Computed values

When CsGeTlCl6 in P312 is calculated with r2SCAN, the average volume per atom is 35.5 Å³/atom.
We ran HISS+SOC on Ba2AlNbO6 in Fm-3m (at 1.5 GPa) and found that its calculated minimum vertical band gap is 5.198 eV.
We ran PET-OMat-S (machine-learned potential) on LiLu₂RuO₆ in P2₁/c (ε_[010] = -1.6%, uniaxial) and found that its average volume per atom is 11.0 Å³/atom.
When CsAcSeTe in R3m is calculated with HSE06, the cell parameter a is 4.751 angstrom, the lattice parameter c is 26.06 angstrom, the volumetric mass density is 5.538 g/cm³, the avg. NN distance r_NN is 3.352 angstrom, the shortest Te–neighbor distance in the first coordination shell is 3.338 angstrom and the longest Te–neighbour distance in the first coordination sphere is 3.338 angstrom.
When Ca₂Ir in Fm3̄m is calculated with PBEsol, the average volume per atom is 25.9 Å³/atom.
We ran PET-OMat-S (machine-learned potential) on MgBeZn₄Se₆ in P3m1 (remark: without LO-TO splitting) and found that its highest phonon wavenumber at q = 0 (without LO–TO splitting) is 515 cm^-1.
When hexagonal Mn₃Ge in P6₃/mmc ((0001) plane strained biaxially by +2.4%) is calculated with HISS, the net magnetic moment μ is 3.29 Bohr magnetons per atom. Experimentally, unstrained Mn3Ge (D0_22, I4/mmm) has a saturation moment per atom of 0.23 μB (298 K, composition Mn3.4Ge).
We ran r2SCAN on Cs₃BS₃ in P6₃/m and found that its calculated E_g is 2.33 eV.
When TaVN2 in Pmma is calculated with MACE-MPA-0 (machine-learned potential), the heat of formation is -0.94 eV atom⁻¹.
We ran LDA (VWN) on Ta₂MoWC₂ in P3m1 and found that its N(E) within ~0.2 eV of E_F is 0.383 states/eV per atom.
When AuS2Cl in C2221 is calculated with r²SCAN+D3(BJ) (remark: doubtful), the hole effective mass (harmonic mean over directions) is 0.779 m_0.
When MnGa4 in Im-3m is calculated with r2SCAN, the average volume per atom is 17.3 Å³/atom.
When AlPS₃Se in P1 ((001) plane strained biaxially by +1.6%) is calculated with r2SCAN, the average volume per atom is 24.2 Å³/atom.
We ran r2SCAN on CsRbLi₂Te₂ in P4mm (at the lattice parameters of CsRbLi₂Se₂) and found that its avg. NN distance r_NN is 2.997 angstrom and its average distance from the Te site to its 4 nearest neighbors is 2.724 angstrom.
We ran PBEsol on CsKLi₂ZrSe₄ in P2 and found that its average high-frequency dielectric constant is 4.244 and its directionally averaged long-wavelength refractive index is 2.060.
We ran vdW-DF-C09 on RbLaS₂ in R3m and found that its calculated E_g is 2.55 eV. In the lab, RbLaS2 (R-3m) shows an optical gap of 3.84 eV (at room temperature, from photoluminescence excitation spectra, on an Eu-doped single crystal).
We ran PBEsol on Nb₂Ru in I4/mcm (remark: without LO-TO splitting) and found that its highest phonon wavenumber at q = 0 (without LO–TO splitting) is 270 cm^-1.
When Ti₂Rh₂Co₃Ni in Fmmm (ε = +2.4% along [001], all other strain components zero) is calculated with r2SCAN, the avg. NN distance r_NN is 2.569 angstrom, the shortest Co–neighbor distance in the first coordination shell is 2.569 angstrom and the longest Co–neighbour distance in the first coordination sphere is 2.626 angstrom.
We ran PET-OMat-S+D3(BJ) (machine-learned potential) on Cd₅HgS₄Se₂ in C2 and found that its bulk modulus B is 29 GPa.
When HfPdCuSi2 in I-4m2 is calculated with TM, the average volume per atom is 14.6 Å³/atom.
We ran EAM (force field) on Ag₃PdNi in P2/m (external pressure of 4 GPa) (remark: without LO-TO splitting) and found that its highest phonon wavenumber at q = 0 (without LO–TO splitting) is 230 cm^-1.
When K2RbNbO4 in I-4 is calculated with MACE-MPA-0 (machine-learned potential), the heat of formation is -2.26 eV atom⁻¹.
When MgYAu₄ in F4̄3m is calculated with r²SCAN+rVV10, the N(E) within ~0.2 eV of E_F is 0.535 states/eV per atom.
We ran HSE06 on TaPt2 in I4/mmm and found that its lowest optical phonon frequency at Γ (imaginary shown as negative) is 113.6 cm^-1.
We ran PBEsol on TaIr in Cmmm (at the lattice parameters of VIr) (remark: without LO-TO splitting) and found that its highest phonon wavenumber at q = 0 (without LO–TO splitting) is 279 cm^-1.
We ran HSE06 on Pb5SSe2Te2 in R3m and found that its calculated minimum vertical band gap is 0.970 eV and its hole effective mass (harmonic mean over directions) is 0.136 m_0.
We ran r2SCAN on HfZrVN₃ in P3m1 (at the lattice parameters of HfZrTiN₃) and found that its ρλ along the c-axis is 11.54 10⁻¹⁶ Ω m².
When LiNbO₂ in P6₃/mmc ((112̄0) plane strained biaxially by +0.8%) is calculated with PBEsol (remark: without LO-TO splitting), the highest phonon wavenumber at q = 0 (without LO–TO splitting) is 698 cm^-1.
We ran rVV10 on PbZnSSe in P63mc (at 2 GPa) and found that its calculated minimum vertical band gap is 1.119 eV.
When MoB in I4₁/amd is calculated with r2SCAN, the cell parameter a is 3.115 angstrom, the lattice parameter c is 16.97 angstrom, the volumetric mass density is 8.613 g/cm³, the avg. NN distance r_NN is 2.090 angstrom, the shortest B–neighbor distance in the first coordination shell is 1.868 angstrom and the longest B–neighbour distance in the first coordination sphere is 1.868 angstrom. Measurements on it find a = 3.11, c = 16.97 Å (α, MoB type) and a density of 8.65 g/cm³ (α).
When Na₃LiBe₂S₄ in Cm is calculated with PBEsol, the calculated E_g is 3.70 eV.
We ran r²SCAN+SOC on MgInCu in P4/nmm (remark: doubtful) and found that its N(E) within ~0.2 eV of E_F is 0.312 states/eV per atom.